With LDA, we obtain for MgZnO2 (P3m1) (+1% biaxial strain in the (11-20) plane) a lowest optical phonon at the zone centre (negative if imaginary) of 124.3 cm⁻¹.

With GGA-PBE, we obtain for orthorhombic ordered Sc₀.₇₅In₀.₂₅N (No. 47) a lowest optical phonon at the zone centre (negative if imaginary) of 119.9 cm⁻¹.

In the lab, AlAs (zinc blende, F-43m) shows a smallest direct gap of 3.03 eV (300 K). Calculations on WZ AlAs with PBE0 yield a computed smallest direct gap of 3.158 eV.

When unstrained SiC (15R, R3m) is measured, the electron mass is 1 m_e. With GFN1-xTB (tight binding), we obtain for 15R-SiC (No. 160) (biaxially strained by -1.5% in the (0001) plane) a mean electron effective mass of 0.55 electron masses.

Calculations on monoclinic ordered W₀.₆Mo₀.₄N (No. 8) with LAK yield a density of states within about 0.2 eV of the Fermi level of 0.497 states/eV per atom.

Calculations on GaAlNAs (Pmm2) with LDA yield a density of states within about 0.2 eV of the Fermi level of 0.143 states/eV per atom.

With GGA-PBE, we obtain for tetragonal ScTaO₄ (No. 115) (at p = 2.5 GPa) a hole mass (harmonic mean over directions) of 1.153 m_e.

Experimentally, YAlO3 (P63/mmc) has a volume of 12.34 Å³/atom (diffraction). Calculations on YAlO3 (R-3c) with GGA-PBEsol yield a volume of 10.1 Å³ per atom.

Calculations on monoclinic ordered Ga₀.₄Al₀.₆Sb₀.₄As₀.₆ (No. 8) with BLYP yield a volume of 27.7 Å³ per atom.

As measured, unstrained LaPb3 (Pm-3m) has a volume of 30.16 Å³/atom (diffraction). Calculations on L12 LaPb₃ (biaxially strained by +1% in the (001) plane) with GGA-PBEsol yield a volume of 29.2 Å³ per atom.

Calculations on 4H-Ag (No. 194) (+1.5% [0001]/[11-20] shear strain) with SCC-DFTB (tight binding) (remark: doubtful: the differences between the cells may be largely numerical noise or rounding) yield a density of states within about 0.2 eV of the Fermi level of 0.344 states/eV per atom.

With LDA, we obtain for Ni2SiO4 (Fd-3m) (no spin) (remark: doubtful: it includes the strain energy of another functional's geometry) an energy relative to the ferromagnetic start of 511.4 meV per Ni atom.